Computed values

Formula & Space group & Case & Theory & Remark & Result & measured \\
\hline
InGa$_2$AlO$_6$ & R3, no. 146 & under biaxial strain of +1% in the (0001) plane, other dimensions fixed & GGA-PBE & - & E(ε) − E(0) 2.840 meV/atom; average of the two in-plane principal stresses (tension taken as positive) 4.708 GPa & - \\
AgIn & P-6m2, no. 187 & under biaxial strain of +1.5% in the (0001) plane & GGA-PBEsol & - & a 3.212 angstrom; lattice parameter c 4.532 angstrom; crystal density 9.131 g/cm³; mean nearest-neighbor separation 2.928 angstrom; minimum first-shell coordination distance d$_{min}$ of In 2.928 angstrom; longest In bond length in the first coordination shell 3.212 angstrom & - \\
FeNi$_3$B$_2$ & Fmm2, no. 42 & under biaxial strain of +1.5% in the (100) plane & GGA-PBE & - & longest B bond length in the first coordination shell 2.176 angstrom; strain perpendicular to the (100) plane -1.429 % & - \\
SnWO5 & I4mm & - & GGA-PBEsol & doubtful & CBM effective mass 1.08 mₑ & - \\
InN & F-43m & -2% biaxial strain in the (001) plane & GGA-PBEsol & - & lowest zone-center optical phonon frequency (negative if imaginary) 458.0 cm^-1 & - \\
HfZr$_2$VN$_4$ & Pmm2, no. 25 & under uniaxial strain of +2.4% in the [010] direction, other dimensions fixed & GGA-PBE & - & total magnetic moment per atom 0.18 μ_B/atom & - \\
zinc-blende AlSb & - & - & rSCAN & - & V/N 29.5 A^3/atom & volume = 28.86 Å³/atom (diffraction) \\
Pb3HfTi2O9 & Cmmm & at 4 GPa & optB88-vdW & doubtful & CBM effective mass 0.72 mₑ & - \\
tetragonal NbHfSr$_{2}$O$_{6}$ & P4/mmm & - & GGA-PBE & - & formation energy from the elements -3.10 eV/atom & - \\
AlBP2 & R3m & - & r2SCAN+D3(BJ) & - & bulk modulus K 111 GPa & - \\
NbWS4 & P-6m2 & +1% biaxial strain in the (0001) plane & PBE+D3(BJ) & - & strain perpendicular to the (0001) plane -0.206 % & - \\
NbCoPb & F-43m, no. 216 & under biaxial strain of +3% in the (110) plane & GGA-PBEsol & - & crystal density 10.84 g/cm³; mean nearest-neighbor separation 2.565 angstrom; minimum first-shell coordination distance d$_{min}$ of Nb 2.544 angstrom; longest Nb bond length in the first coordination shell 2.687 angstrom; strain perpendicular to the (110) plane -2.860 % & - \\
ordered Mg$_{0.4}$Zn$_{0.6}$O & Imm2, no. 44 & under uniaxial strain of -4.5% in the [100] direction, other dimensions fixed & rigid-ion Morse (force field) & - & E(ε) − E(0) 16.59 meV/atom; longitudinal stress in uniaxial tension (+) or compression (−) -10.21 GPa & - \\
Ge2SSe & R-3m & - & LAK & - & calculated minimum direct energy gap 0.224 eV & Ge2SSe (alloy, Pnma): smallest direct gap = 1.38 eV (polarised absorption and photoreflectance) \\
Zn$_3$InPAs$_2$ & P-6m2, no. 187 & - & RPBE & - & V/N 22.8 A^3/atom & - \\
SiSn & P3m1 & +1.5% biaxial strain in the (0001) plane & GGA-PBE & - & a 4.322 angstrom; lattice parameter c 10.57 angstrom; crystal density 4.276 g/cm³; mean nearest-neighbor separation 2.603 angstrom; minimum first-shell coordination distance d$_{min}$ of Si 2.570 angstrom; longest Si bond length in the first coordination shell 2.643 angstrom & - \\
LiAu & P2/m, no. 10 & - & GGA-PBE & - & density of electronic states g(E) within roughly 0.2 eV on either side of the Fermi level 0.278 states/eV per atom & - \\
Th$_2$ZnN$_3$ & Immm, no. 71 & - & r²SCAN & - & crystal density 10.60 g/cm³; mean nearest-neighbor separation 2.224 angstrom; a 3.494 angstrom; lattice parameter b 3.818 angstrom; lattice parameter c 13.42 angstrom; average distance from the Zn site to its 4 nearest neighbors 2.144 angstrom & - \\
Cs$_2$SrZnBr$_6$ & I4/m, no. 87 & - & PBE+D3(BJ) & - & calculated bandgap 2.80 eV & - \\
K$_2$CaC$_2$O$_6$ & R-3m, no. 166 & under biaxial strain of -3% in the (0001) plane & PBEsol+D3 & - & calculated bandgap 4.24 eV & - \\
L12 MnNi$_3$ & Pm-3m, no. 221 & - & DFT-LDA & doubtful: it includes the strain energy of another functional's geometry & formation energy from the elements 0.02 eV/atom & - \\
ZrSe2 & P42/nmc & - & B3PW91 & - & calculated bandgap 1.55 eV & ZrSe2 (phase not stated): band gap = 1.2 eV (single crystal, 298 K, indirect, E perpendicular to c, optical transmission) \\
WNbCSi & R3m & - & DFT-LDA & - & density of electronic states g(E) within roughly 0.2 eV on either side of the Fermi level 0.788 states/eV per atom; mean Fermi velocity ⟨v$_F$⟩ 3.855 10⁵ m/s & - \\
Sr2ZnMoO6 & Fm-3m & - & GGA-PBE & - & calculated bandgap 2.13 eV & Sr2ZnMoO6 (I4/m): band gap = 2.7 eV (powder, diffuse reflectance) \\
LiGaO$_2$ & P4/mmm, no. 123 & - & DFT-LDA & - & V/N 8.0 A^3/atom & LiGaO2 (Pna21): volume = 10.75 Å³/atom (diffraction) \\
ordered Hf$_{0.5}$Zr$_{0.5}$O$_2$ & I4$_1$/a, no. 88 & - & SevenNet-0 (machine-learned potential) & - & relative energy vs. the Pc polymorph 26.20 meV/atom & - \\
NaBrF$_2$ & R-3m, no. 166 & - & GGA-PBEsol & - & formation energy from the elements -1.61 eV/atom & - \\
NbZr$_3$O$_8$ & I4/mmm, no. 139 & pressurized to 3 GPa & GGA-PBE & - & V/N 10.9 A^3/atom & - \\
ordered In$_{0.5}$Ga$_{0.5}$Se & R3m, no. 160 & - & rVV10 & - & calculated minimum direct energy gap 0.206 eV & - \\
V2W2Se7Te & P3m1 & on the lattice of Ta2W2Se7Te & r2SCAN+rVV10 & - & total magnetic moment per atom 0.17 μ_B/atom & - \\
GeSb$_2$SeTe$_3$ & - & freestanding sheet & PW91 & - & CBM effective mass 0.10 mₑ & - \\
LiNO3 & R3m & - & PBE+D3(BJ) & - & a 4.981 angstrom; lattice parameter c 7.893 angstrom; crystal density 2.025 g/cm³; mean nearest-neighbor separation 1.411 angstrom & LiNO3 (hexagonal, R-3c): density = 2.38 g/cm³ \\